First-principles data

When Sr2Pb [Pnma] is calculated with r2SCAN meta-GGA, the atomic volume is 39.1 Å³ per atom. When it is measured, the volume is 38.47 Å³/atom (diffraction).
We ran r2SCAN+rVV10 on tetragonal Sr3PbSeS3 [P4/mmm] and found that its atomic volume is 27.8 Å³ per atom.
We ran r2SCAN+rVV10 on tetragonal ClF [I4mm] and found that its atomic volume is 23.1 Å³ per atom.
We ran r2SCAN meta-GGA on tetragonal Ba2LaHg2Zn [P4/mmm] and found that its atomic volume is 33.0 Å³ per atom.
When Ga3PTe3 [Cc] is calculated with r2SCAN meta-GGA, the atomic volume is 28.0 Å³ per atom.
When orthorhombic Pd5Si3 [Amm2] is calculated with r2SCAN meta-GGA, the atomic volume is 15.4 Å³ per atom.
When trigonal SbS2 [P-3m1] is calculated with rev-vdW-DF2, the atomic volume is 23.4 Å³ per atom.
We ran r2SCAN+rVV10 on trigonal Hg2AsF6 [P321] and found that its atomic volume is 18.8 Å³ per atom.